{"formula": "tellurium tetrafluoride (TeF4)", "sg": "P212121", "xc": "PBE+D3(BJ)", "atomic volume [Å³ per atom]": 16.1, "measured": "volume = 16.07 Å³/atom (diffraction)"}
{"formula": "lithium zinc thiophosphate (LiZnPS4)", "sg": "I-4", "case": "at 1 GPa", "xc": "DFT (PBE)", "ε(0)": 7.8}
{"formula": "TiSi3O8", "sg": "P-4m2", "case": "on the lattice of GeSi3O8", "xc": "DFT (r2SCAN)", "harmonic mean of the directional hole effective masses [m0]": 1.519}
{"formula": "Fe4CdB4Pb", "sg": "Cmmm", "case": "at 16 GPa", "xc": "DFT (PBE)", "atomic volume [Å³ per atom]": 10.1}
{"formula": "BiNbO4", "sg": "P-1", "xc": "DFT (r2SCAN)", "ΔHf [eV atom⁻¹]": -2.30}
{"formula": "Ge15 Si1", "sg": "P3m1", "case": "-1% biaxial strain in the (0001) plane", "xc": "DFT (PBEsol)", "remark": "doubtful", "E_strain [meV atom⁻¹]": 2.327}
{"formula": "Al1 As3 Ga2", "sg": "I-4m2", "xc": "HSE06@PBE", "calculated E_gap [eV]": 1.63}
{"formula": "H2 Mn1 O2", "case": "2D sheet, +1% biaxial strain in its plane", "xc": "PBE+D2", "magnetization M [μB per atom]": 1.00}
{"formula": "Ba3 Ni1 O1 P2", "sg": "P4/mmm", "xc": "DFT (PBE)", "magnetization M [μB per atom]": 0.11}
{"formula": "Cd1 Mg6 O8 Zn1", "sg": "C2/m", "case": "+0.75% uniaxial strain along [100]", "xc": "DFT (PBE)", "atomic volume [Å³ per atom]": 10.2}
{"formula": "Lu1 O7 Si2 Y1", "sg": "C2/c", "xc": "DFT (r2SCAN)", "density [g cm⁻³]": 5.085, "mean nearest-neighbour (NN) spacing [Å]": 1.737, "lattice parameter a [Å]": 10.47, "lattice constant b [Å]": 8.922, "unit-cell edge length c [Å]": 6.827, "cell angle beta (conventional cell) [°]": 117.7}
{"formula": "hafnium digermanide (HfGe2)", "sg": "Fddd", "xc": "PET-OMAD-S (machine-learned potential)", "atomic volume [Å³ per atom]": 17.3, "measured": "HfGe2 (Cmcm): volume = 18.03 Å³/atom (diffraction)"}
{"formula": "I1 N1 Pb2", "sg": "R-3m", "xc": "DFT-LDA", "wavenumber of the lowest-lying optical phonon at the Brillouin zone centre (negative if imaginary) [1/cm]": 32.06}
{"formula": "Co4 Ge1 Ni4 Si3", "sg": "Pm", "case": "+2% uniaxial strain along [010]", "xc": "DFT (PBE)", "lattice parameter a [Å]": 4.982, "lattice constant b [Å]": 3.806, "unit-cell edge length c [Å]": 7.047, "density [g cm⁻³]": 7.798, "mean nearest-neighbour (NN) spacing [Å]": 2.326, "shortest Si–neighbor distance in the first coordination shell [Å]": 2.255}
{"formula": "IrWO5", "sg": "Amm2", "xc": "SevenNet-l3i5 (machine-learned potential)", "wavenumber of the lowest-lying optical phonon at the Brillouin zone centre (negative if imaginary) [1/cm]": 64.52}
{"formula": "Ag1 Si4", "sg": "Fmmm", "xc": "PET-OMAD-S (machine-learned potential)", "ΔHf [eV atom⁻¹]": 0.28}
{"formula": "Al1 In2 Sb3", "sg": "P3m1", "xc": "PET-MAD-S 1.6+D3(BJ) (machine-learned potential)", "atomic volume [Å³ per atom]": 32.5}
{"formula": "calcium hafnium sulfide (CaHfS3)", "sg": "P3m1", "xc": "DFT (PBEsol)", "bulk modulus K [GPa]": 72}
{"formula": "Hf2 La1 Na1 O6", "sg": "P4/mmm", "xc": "TPSS", "remark": "doubtful: it includes the strain energy of another functional's geometry", "ΔHf [eV atom⁻¹]": -3.31}
{"formula": "Ge1 O8 Si3", "sg": "C2/m", "xc": "DFT (PBE)", "calculated E_gap [eV]": 3.27}
{"formula": "Ni1 Si1 Ti1", "sg": "P-62m", "xc": "optB86b-vdW", "remark": "doubtful", "D(E) averaged from about 0.2 eV below to about 0.2 eV above EF [states/eV per atom]": 0.421}
{"formula": "Ga1 Sb1 Se2 Te1", "case": "2D sheet, +1.5% biaxial strain in its plane", "xc": "DFT-LDA", "remark": "doubtful", "valence band maximum below the vacuum level [eV]": 5.46}
{"formula": "boron nitride (BN)", "sg": "P-6m2", "case": "+2.25% shear strain between [1-100] and [0001]", "xc": "GFN1-xTB (tight binding)", "remark": "doubtful: differences from other cells or methods may come from unequal k-meshes, smearings or other settings", "wavenumber of the lowest-lying optical phonon at the Brillouin zone centre (negative if imaginary) [1/cm]": 10.77}
{"formula": "O4 V1 W1", "sg": "Cmmm", "case": "-1.2% uniaxial strain along [100]", "xc": "WC", "calculated E_gap [eV]": 0.00}